At the MACE-MPA-0 (machine-learned potential) level, a (11-20)-oriented Ru2RhCo3 surface [P3m1] (slab thickness = 5.2 Å) shows a surface energy per unit area of 2.55 J/m2.
At the DD-RSH-CAM level, substitutional palladium on the magnesium site (Pd_Mg) in chalcopyrite magnesium silicon arsenide [I-42d] (1 of 16 replaced) (remark: doubtful) shows a calculated widest band gap in the vicinity of the Fermi level of 1.208 eV. When undoped MgSiAs2 (I-42d) is measured, the band gap is 1.83 eV.